Crystal, Space group, Case, Theory, Remark, Result, lab value
Pb3SO6, -, 2D form, GGA-PBE, -, electron effective mass 0.59 m_e, -
MoAg, P-6m2, -, MACE-MPA-0 (machine-learned potential), -, formation energy 0.55 eV/atom, -
Na3Ag2F5, Immm, +1% uniaxial strain along [001], GGA-PBE, -, volume 14.3 Å³/atom, -
ScIrSi3, I4mm, keeping the LaIrSi3 lattice, GGA-PBE, -, density of states within about 0.2 eV of the Fermi level 0.311 states/eV per atom, -
rhombohedral GeTe, -, "biaxially strained by +2.25% in the (0001) plane, cell otherwise fixed", PET-OMAD-S (machine-learned potential), without LO-TO splitting, highest zone-center phonon 112 cm-1, "unstrained GeTe (rhombohedral, R3m): highest zone-centre phonon 122 cm⁻¹ (A1 mode, Raman)"
CdSnP2, P3m1, +0.5% uniaxial strain along [11-20], PBE+D3(BJ), -, density of states within about 0.2 eV of the Fermi level 0.138 states/eV per atom, -
ordered MoSe0.5Te1.5, P3m1, -, DFT-LDA, -, electron effective mass 0.45 m_e, -
ordered Hf0.5Zr0.5O2, P-4m2, -, GGA-PBEsol, -, volume 11.0 Å³/atom, -
Ge5Si9, R3m, -, GGA-PBE, -, volume 21.6 Å³/atom, -
Hf2ZrSi2N5, I4/mmm, -, rSCAN, doubtful: it includes the strain energy of another functional's geometry, formation energy -0.97 eV/atom, -
HfSi, Cmmm, -, GGA-PBE, -, volume 17.8 Å³/atom, HfSi (Pnma): volume 16.97 Å³/atom (diffraction)
BaSrNBr, R3m, "+2.4% uniaxial strain along [0001], other dimensions held", GGA-PBEsol, -, "energy relative to the unstrained cell 3.818 meV/atom; uniaxial stress, positive in tension 1.943 GPa", -
Al4ZrC4, P-3m1, -3% uniaxial strain parallel to [1-100], GGA-PBE, -, volume 11.7 Å³/atom, -
Ga4N3P, P-6m2, -, PET-MAD-S 1.6 (machine-learned potential), doubtful: it includes the strain energy of another functional's geometry, formation energy 0.18 eV/atom, -
CaGa2Al2, C2/m, keeping the SrGa2Al2 lattice, GGA-PBEsol, -, mean distance to the nearest neighbour 2.728 Å; mean distance from the Ca site to its 16 nearest neighbours 3.445 Å, -
Fe2Co5, I4/mmm, (001)-plane biaxial strain: -1%, r2SCAN meta-GGA, doubtful, volume 11.0 Å³/atom, -
CaMnBi2, I-4m2, -, GGA-PBEsol, doubtful, density of states within about 0.2 eV of the Fermi level 0.271 states/eV per atom, -
ordered Ba0.5Sr0.5HfO3, P4/mmm, -, GGA-PBEsol, -, lowest optical phonon at the zone centre (negative if imaginary) 37.68 cm⁻¹; mean electronic relative permittivity 4.581; long-wavelength refractive index (mean over directions) 2.140; birefringence (extraordinary less ordinary index) -0.001, -
Pb3ZrSn2O9, Cmmm, -, PBE+U, -, electron effective mass 0.39 m_e, -
GeSc4Te7, P-3m1, -, r2SCAN+rVV10, -, volume 29.5 Å³/atom, -
MoReTe4, P-6m2, -, rVV10, -, spin polarisation near the Fermi level 20.08 %, -
cubic SrTiO3, Pm-3m, -, GGA-PBE, -, bulk modulus 169 GPa, "bulk modulus 174 GPa (perovskite, isotropic aggregate)"
NaCdBO3, C2/c, keeping the NaMgBO3 lattice, GGA-PBEsol, -, electron effective mass 0.46 m_e, -
In5GaN6, P3m1, +0.5% uniaxial strain parallel to [0001], GFN1-xTB (tight binding), -, "energy relative to the unstrained cell 0.143 meV/atom; uniaxial stress, positive in tension 0.550 GPa", -
TiWO5, I4mm, keeping the ZrWO5 lattice, GGA-PBE, -, computed band gap 0.59 eV, -
spinel CdAl2O4, -, +0.8% uniaxial strain parallel to [001], MACE-MPA-0 (machine-learned potential), -, volume 10.8 Å³/atom, -
BaPbZr2O6, P4/mmm, -, GGA-PBEsol, doubtful, hole mass (harmonic mean over directions) 1.520 m_e, -
Mg2TiSiO6, R3, -, GGA-PBE, -, electron effective mass 2.06 m_e, -
Cd2ZnCl6, -, 2D form, PBE+D3(BJ), -, electron affinity 3.56 eV, -
A15 V3Sn, -, -, LAK, -, density of states within about 0.2 eV of the Fermi level 1.285 states/eV per atom, -
zinc-blende GaSb, F-43m, -, PBE+D3(BJ), -, volume 28.7 Å³/atom, -
SnSSe, P6_3mc, keeping the WSSe lattice, PBE+D3(BJ), without LO-TO splitting, highest zone-center phonon 277 cm-1, -